Calculated properties

According to MS2, ZnNa$_{2}$SiSe$_{4}$ in I-4, no. 82 (remark: doubtful) has a harmonic average of the effective mass of holes over crystal directions of 0.625 m_e.
According to rev-vdW-DF2, 2H-WSe$_{2}$ (+1.12% shear deformation between [11-20] and [1-100]) has a harmonic average of the effective mass of holes over crystal directions of 0.897 m_e, an E$_{strain}$ of 0.618 meV per atom and a shearing stress of 0.859 GPa. When WSe2 (1H monolayer, P63/mmc) is measured, the hole mass is 0.4 m_e (monolayer, doped, scanning SET compressibility).
According to r²SCAN+rVV10, Sc$_{2}$SeTe$_{2}$ in R3m, no. 160 (under biaxial strain of -1.2% in the (0001) plane) has a harmonic average of the effective mass of holes over crystal directions of 0.292 m_e, an E$_{strain}$ of 2.760 meV per atom and an average of the two in-plane principal stresses (tension taken as positive) of -1.270 GPa.
At the PBEsol level, SiO$_{2}$ in I4/m, no. 87 (same cell size and shape as GeO$_{2}$) (remark: doubtful) shows a harmonic average of the effective mass of holes over crystal directions of 4.391 m_e.
According to rVV10, C$_{6}$H$_{4}$BCl$_{3}$N$_{2}$Se in C2/m, no. 12 (under an applied pressure of 3 GPa) (remark: doubtful) has a harmonic average of the effective mass of holes over crystal directions of 1.904 m_e.
At the GLLB-SC level, CO$_{2}$ in Pbcn, no. 60 (under an applied pressure of 1 GPa) (remark: doubtful) shows a harmonic average of the effective mass of holes over crystal directions of 3.334 m_e.
At the PBEsol+SOC level, SnNa$_{2}$MgSe$_{4}$ in I-4, no. 82 (same cell size and shape as MgAg$_{2}$SnSe$_{4}$) shows a harmonic average of the effective mass of holes over crystal directions of 0.662 m_e.
According to MGGAC, Al$_{2}$HfF$_{8}$ in C2/m, no. 12 (same cell size and shape as HfGa$_{2}$F$_{8}$) has a harmonic average of the effective mass of holes over crystal directions of 1.987 m_e.
According to PBEsol, Cs2LiRhF6 in Fm-3m (remark: doubtful) has a harmonic average of the effective mass of holes over crystal directions of 8.190 m_e.
According to r²SCAN+rVV10, CrSnInCl$_{6}$ in P3, no. 143 (+1.5% shear deformation between [1-100] and [11-20]) has a harmonic average of the effective mass of holes over crystal directions of 1.975 m_e, a maximum local spin moment of 2.770 Bohr magnetons, an E$_{strain}$ of 0.262 meV per atom and a shearing stress of 0.226 GPa.
According to r²SCAN+rVV10, Ge$_{4}$Se$_{3}$Te in Pm, no. 6 (+0.8% [010] uniaxial strain) has a harmonic average of the effective mass of holes over crystal directions of 0.355 m_e, an E$_{strain}$ of 0.303 meV per atom and a uniaxial stress (+ tensile, − compressive) of 0.404 GPa.
At the r2SCAN level, Cd5Zn2Se3Te4 in R3m shows a harmonic average of the effective mass of holes over crystal directions of 0.297 m_e.
At the vdW-DF-C09 level, C$_{15}$H$_{15}$N$_{3}$O$_{2}$ in P-1, no. 2 shows a harmonic average of the effective mass of holes over crystal directions of 3.061 m_e.
At the HSE06+D3(BJ) level, SnHfS$_{4}$ in P-3m1, no. 164 (remark: doubtful) shows a harmonic average of the effective mass of holes over crystal directions of 2.283 m_e.
According to PBEsol, tetragonal TiCaO$_{3}$ perovskite (+1.6% [100] uniaxial strain) (remark: doubtful) has a harmonic average of the effective mass of holes over crystal directions of 1.953 m_e.
At the r²SCAN+D3(BJ) level, C$_{3}$H$_{20}$N$_{4}$S$_{10}$ in Fmm2, no. 42 (remark: doubtful) shows a harmonic average of the effective mass of holes over crystal directions of 4.371 m_e.
At the LDA level, Al$_{6}$In$_{2}$P$_{5}$As$_{3}$ in P3m1, no. 156 shows a harmonic average of the effective mass of holes over crystal directions of 0.289 m_e.
At the HLE17 level, CuHS in Aem2, no. 39 shows a harmonic average of the effective mass of holes over crystal directions of 0.812 m_e.
According to r²SCAN+D3(BJ), AlIn$_{3}$P$_{3}$As in Cm, no. 8 (under biaxial strain of +2.4% in the (010) plane) has a harmonic average of the effective mass of holes over crystal directions of 0.190 m_e.
At the LDA level, Bi$_{4}$Te$_{3}$S$_{3}$ in Cm, no. 8 shows a harmonic average of the effective mass of holes over crystal directions of 0.217 m_e.
According to mTASK, W3MoO12 in I4mm (at 3 GPa) (remark: doubtful) has a harmonic average of the effective mass of holes over crystal directions of 1.514 m_e.
According to TASK, a sheet of MgCl2 (+0.5% biaxial strain in its plane) (remark: doubtful) has a harmonic average of the effective mass of holes over crystal directions of 1.143 m_e.
At the HSE06+D3 level, n-butane (C$_{4}$H$_{10}$) (under an applied pressure of 1 GPa) (remark: doubtful) shows a harmonic average of the effective mass of holes over crystal directions of 3.494 m_e.
At the MS-PBEl level, Ge$_{2}$H$_{12}$B$_{2}$N$_{2}$ in P2$_{1}$/c, no. 14 (under an applied pressure of 1 GPa) shows a harmonic average of the effective mass of holes over crystal directions of 1.357 m_e.